Crystal & Space group & System & Functional & Remark & Result & experiment \\
\hline
α-CdP2 & - & substitutional copper on the phosphorus site (site 1 of 2), substituted fraction x = 1/16 & HSE & - & calculated width of the largest electronic gap close to E_F 1.425 eV; calculated E_LUMO − E_HOMO 1.425 eV & undoped CdP2 (P43212): band gap = 2.06 eV (single crystal, 300 K) \\
orthorhombic SiO2 & Cmc21, #36 & - & HSEsol & - & calculated width of the largest electronic gap close to E_F 7.377 eV; calculated E_LUMO − E_HOMO 7.377 eV & SiO2 (quartz, P3121): band gap = 9.0 eV (approximate) \\
BeTe & F-43m & Co substituting for Be, 1 in 16 & HSE & - & calculated width of the largest electronic gap close to E_F 2.071 eV; calculated E_LUMO − E_HOMO 2.071 eV; net spin magnetization integrated over the cell 3 μB; largest on-site spin moment 2.475 μB & undoped BeTe (F-43m): band gap = 2.8 eV \\
LiNbO3-type ZnGeO3 & - & substitutional silver on the zinc site, substituted fraction x = 1/14 & r2SCAN0 & doubtful & calculated width of the largest electronic gap close to E_F 2.355 eV & - \\
tetragonal Mg4KSb3 & P4/mmm, #123 & - & PBEsol+U & - & calculated width of the largest electronic gap close to E_F 0.681 eV; calculated E_LUMO − E_HOMO 0.681 eV & - \\
Mg2Mo3O8 & P63mc & Mn substituting for Mg (4-fold site), 1 in 4 & B1WC & doubtful: the cells may differ in a second way, such as a distortion that only some of them made, so their differences needn't come from the stated change & calculated width of the largest electronic gap close to E_F 1.933 eV; calculated E_LUMO − E_HOMO 1.933 eV & - \\
Na2SrO2 & P-3m1 & La substituting for Sr, 1 in 6 & HSE & - & calculated width of the largest electronic gap close to E_F 3.482 eV; calculated E_LUMO − E_HOMO 0.000 eV & - \\
tetragonal Ti3Tl3Cs6Br17Cl & I4mm, #107 & - & HSE & doubtful & calculated width of the largest electronic gap close to E_F 2.534 eV & - \\
HfTiGe2O8 & Pmmm & S substituting for O (next to 2 Ge and 1 Ti), 1 in 32 & r2SCANh & - & calculated width of the largest electronic gap close to E_F 2.534 eV; calculated E_LUMO − E_HOMO 2.534 eV & - \\
tetragonal RbClF & I4/mmm, #139 & - & B1WC & - & calculated width of the largest electronic gap close to E_F 4.498 eV; calculated E_LUMO − E_HOMO 4.498 eV & - \\
HfSe3 & P21/m & Y substituting for Hf, 1 in 8 & HSE06+D3(BJ) & - & calculated width of the largest electronic gap close to E_F 0.683 eV; calculated E_LUMO − E_HOMO 0.000 eV & undoped HfSe3 (ZrSe3 type, P21/m): optical gap = 1.02 eV (diffuse reflectance spectroscopy) \\
monoclinic ZrPbTl2S4 & C2/c, #15 & neutral zirconium-on-lead antisite defect, simulation box of 32 atoms & HSE & doubtful: the moment doesn't fit the electron count, so bands are partly filled on this k-mesh & calculated width of the largest electronic gap close to E_F 0.760 eV; calculated E_LUMO − E_HOMO 0.000 eV; net spin magnetization integrated over the cell 1.5 μB; largest on-site spin moment 0.499 μB & - \\
Ba2LuBiO6 & Fm-3m & neutral Ba vacancy, 30-atom cell & HSE & doubtful: the run may have ended in a false, metastable or unconverged electronic or spin state & calculated width of the largest electronic gap close to E_F 2.498 eV; calculated E_LUMO − E_HOMO 0.000 eV; largest on-site spin moment 0.219 μB & - \\
triclinic Sb2VO5 & P-1, #2 & substitutional germanium on the antimony site, substituted fraction x = 1/8 & RS-DDH & doubtful & calculated width of the largest electronic gap close to E_F 1.236 eV; calculated E_LUMO − E_HOMO 1.236 eV & - \\
tetragonal Ga2S2Se & I41md, #109 & - & SG4 & - & calculated width of the largest electronic gap close to E_F 2.352 eV; calculated E_LUMO − E_HOMO 2.352 eV & - \\
monoclinic SnGe2Si5 & Pm, #6 & substitutional gallium on the germanium site (next to 3 Si and 1 Sn), substituted fraction x = 1/8 & HSE & - & calculated width of the largest electronic gap close to E_F 0.494 eV; calculated E_LUMO − E_HOMO 0.000 eV & - \\